We ran DFT-PBEsol on a neutral Sr vacancy in SrGaAl [P-6m2] (24-atom cell, from the pure elements) and found that its formation energy is 3.33 eV.
When a neutral Cu interstitial in SnSi7 [Cmm2] (24-atom cell) is calculated with HSEsol (remark: doubtful), the net spin moment of the cell is 0.007 μB and the largest spin moment on one atom is 0.000 μB.
We ran PBE0@PBE on an ordered Ca₀.₅Sr₀.₅O₂(100) slab [#97] (7.3-Å-thick slab) and found that its ionization potential is 5.34 eV.
When a neutral Sc vacancy in In2ScGaO6 [R3] (40-atom cell, from the pure elements) is calculated with DFT-PBEsol, the formation energy is 13.32 eV.
When Ge1 Ni1 Pd1 Si1 [#26] is calculated with DFT-PBE, the density of states within about 0.2 eV of the Fermi level is 0.295 states/eV per atom.
When a Bi1 Te2 Tl1(11-20) slab [#166] (9.0-Å-thick slab) is calculated with DFT-PBE (remark: doubtful: it includes the strain energy of another functional's geometry), the surface energy is 0.24 J/m².
When ordered Hf₀.₅Zr₀.₅N [#59] is calculated with PET-OMat-S (machine-learned potential), the lowest optical phonon at the zone centre (negative if imaginary) is 128.3 cm⁻¹.
When the (101) surface of IrCoSi4 [P4/mmm] (6.4 Å film) is calculated with PET-OMAD-S (machine-learned potential), the surface energy is 1.31 J/m².
We ran HSE06+D3(BJ)-ATM on a 2D form of ordered W₀.₈Mo₀.₂S₂ [#8] (1-layer slab) and found that its ionization potential is 6.16 eV.
We ran PBE0@PBE on a NaCl-type LiH(001) slab (10.1-Å-thick slab) and found that its ionization potential is 5.08 eV.
When Cu2 Ge2 Sr1 [#139] is calculated with DFT-PBE, the density of states within about 0.2 eV of the Fermi level is 0.312 states/eV per atom.
When bismuth replacing tellurium (site 2 of 2) in Ba2 Ge1 Se2 Te2 [#11] (1 out of 8) is calculated with DFT-PBE (remark: doubtful: it includes the strain energy of another functional's geometry), the substitution energy is 1.70 eV.
We ran DFT-PBEsol on an α-quartz GeO₂(0001) slab (7.6-Å-thick slab) and found that its mean distance to the nearest neighbour is 1.759 Å, its distance between the film's outermost nuclei is 5.552 Å and its shortest distance between two atoms is 1.729 Å.
When Ge6 Si1 Sn5 [#157] is calculated with GFN1-xTB (tight binding), the shear modulus (Hill average) is 23.64 GPa, the Young's modulus (Hill average) is 63.52 GPa, the highest zone-centre vibration of the computed cell is 342.7 cm⁻¹, the energy of mixing from SiGe and SnGe in the P63mc structure is -24.07 meV/atom, the Poisson's ratio (Hill average) is 0.343 and the Vickers hardness (empirical estimate) is 3.570 GPa.
We ran Stillinger-Weber (force field) on S1 Zn1 [#36] and found that its volume is 19.7 Å³ per atom. Experimentally, S1 Zn1 (4-layer polytype, P63mc) has a volume of 19.81 Å³/atom (diffraction).
When a neutral lithium-on-phosphorus antisite defect in K1 Li2 P1 S4 [#121] (pure-element reservoirs, 32-atom supercell) is calculated with DFT-PBE, the formation energy is 2.46 eV.
When a neutral selenium-on-molybdenum antisite defect (next to 6 Se) in Mo1 Se1 Te1 [#187] (24 atoms per supercell) is calculated with r2SCAN+rVV10 (remark: doubtful), the net spin moment of the cell is 0.222 μB and the largest spin moment on one atom is 0.097 μB.
When ordered NiGe₀.₅Si₀.₅ [#26] is calculated with PET-OMat-S (machine-learned potential), the bulk modulus is 148 GPa.
When Br2 Ni1 [#166] is calculated with PBE+D3(BJ), the largest spin moment on one atom is 1.367 μB. Measurements on it find an ordered moment of 2 μB (for Ni).
We ran DFT-PBE on a neutral strontium vacancy (17-fold site) in As2 P1 Pd4 Sb1 Sr2 [#99] (pure-element reservoirs, 30-atom supercell) and found that its formation energy is 3.20 eV.
When an O3 Ti2(0001) slab [#167] (6.9-Å-thick slab) is calculated with DFT (LDA), the mean distance to the nearest neighbour is 1.894 Å, the distance between the film's outermost nuclei is 5.563 Å and the shortest distance between two atoms is 1.806 Å.
We ran DFT (LDA) on a Ga2 K1 Zn2(100) slab [#129] (8.9-Å-thick slab) and found that its density of states within about 0.2 eV of the Fermi level is 0.387 states/eV per atom.
When a Mn1 Rh1 S4(010) slab [#14] (5.5-Å-thick slab) is calculated with DFT-PBEsol (remark: doubtful), the density of states within about 0.2 eV of the Fermi level is 0.578 states/eV per atom.
We ran DFT (LDA) on gold replacing copper (next to 8 Cu and 4 Ni) in Co1 Cu2 Ni1 [#99] ((001)-oriented, in-plane biaxial strain of -3.6%, 1 of 18 sites doped) and found that its lattice constant a is 2.359 Å, its lattice constant c is 7.392 Å, its mean distance from the doped site to its 12 nearest neighbours is 2.516 Å and its change in volume per atom is 1.284 %.